DFT results

optB88-vdW run on β-germanium nitride finished: calculated minimum vertical band gap = 2.173 eV
DFT-HSE06 run on cubic SrHfO3 [Pm-3m] finished: calculated minimum vertical band gap = 5.809 eV [expt.: SrHfO3 (Pnma): band gap = 6.1 eV (film, spectroscopic ellipsometry)]